Calculated properties

## ordered In$_{0.5}$Al$_{0.5}$YN$_{2}$ (#156)
DFT (PBEsol) results
modulus of rigidity (Hill average): 38.40 GPa
E$_{Hill}$: 104.8 GPa
elastic constant C$_{11}$: 188.7 GPa
elastic constant C$_{12}$: 106.0 GPa
elastic constant C$_{13}$: 105.9 GPa

## MgO$_{3}$Zn$_{2}$ (#156)
DFT (PBEsol) results
atomic volume: 11.9 Å^3/atom

## cubic O$_{3}$W, -3% uniaxial strain along [110]
DFT (r2SCAN) results
atomic volume: 13.7 Å^3/atom
lab value: unstrained O3W (P21/c): volume 13.24 Å³/atom (diffraction)

## As$_{4}$Mo$_{3}$Nb (#6)
PET-MAD-S 1.6 (machine-learned potential) results
formation energy from the elements: -0.38 eV atom⁻¹

## Ga2AlN3 (Immm)
DFT (r2SCAN) results
first-shell N bond distance (max.): 2.121 Å

## ReNb (Pm-3m), at 4 GPa
LAK results
average DOS within approximately ±0.2 eV of the Fermi level: 0.222 states/eV per atom
mean magnitude of the group velocity on the Fermi surface: 7.905 10⁵ m/s

## CoGe$_{2}$Pd (#31), +3% uniaxial strain along [100]
DFT-LDA results
average DOS within approximately ±0.2 eV of the Fermi level: 0.369 states/eV per atom
E$_{strained}$ − E$_{unstrained}$: 2.111 meV/atom
uniaxial stress σ (positive in tension): 1.823 GPa

## LaFe2NiIn6 (Pmmn)
DFT (PBE) results
atomic volume: 21.0 Å^3/atom